DFT results

crystal, space group, system, theory, remark, computed E_g [eV], experiment
tetragonal ordered K0.5Cs0.5Cl0.5I0.5, "P4/mmm, no. 123", under 0.5 GPa, WC, -, 4.25, -
tetragonal AlScLa2O6, "I4/m, no. 87", biaxially strained by +1.6% in the (001) plane, HSE06 hybrid DFT, -, 5.13, -
monoclinic ordered YCl1.5Br1.5, "Pm, no. 6", with the lattice vectors of La2Cl3Br3, HSE06 hybrid DFT, -, 4.85, -
tetragonal AlPS4 (aluminum thiophosphate), "P-42c, no. 112", -, HSE06 hybrid DFT, -, 3.51, -
monoclinic AlLuLa2O6, "C2/m, no. 12", -, PBE0@PBE, -, 6.69, -
hexagonal Cs2Se (cesium selenide), "P63/mmc, no. 194", under 0.5 GPa, DFT (PBE), -, 1.94, -
calcite-type gallium borate, "R-3c, no. 167", -, optB88-vdW, -, 4.35, -
rhombohedral CsGeCl3 (cesium germanium chloride), "R3m, no. 160", -, GW (G0W0@PBE), -, 2.55, -
tetragonal SnHfSr2O6, "I4/m, no. 87", -, DFT (PBE), -, 3.86, -
orthorhombic ordered Cd0.5Zn0.5Ge2O5, "Amm2, no. 38", -, HSE06 hybrid DFT, -, 2.67, -
GaI3O9, P63, on the lattice of AlI3O9, r2SCAN meta-GGA, -, 3.87, "unstrained GaI3O9 (P63): band gap 3.94 eV (powder, optical measurement)"
rhombohedral ordered CdSe0.5Te0.5, "R3m, no. 160", biaxially strained by +1% in the (0001) plane, HSE06@PBE, -, 0.79, -
trigonal ordered In0.5Ga0.5S0.25Se0.75, "P3m1, no. 156", biaxially strained by -1.5% in the (0001) plane, HSE06@PBE, -, 1.45, -
Cu4SnSiO8, P2/m, -, DFT (PBEsol), -, 0.00, -
rock-salt PbSe, Fm-3m, at 4 GPa, LDA (VWN), doubtful: the gap is so narrow that the bands may be crossed or inverted, 0.05, "PbSe (halite, Fm-3m) at ambient pressure: band gap 0.27 eV"
beta-silver tetraiodomercurate, -, -, DFT (PBE), -, 1.23, "Ag2HgI4 (I-4): band gap 2.45 eV (nanostructure, diffuse reflectance)"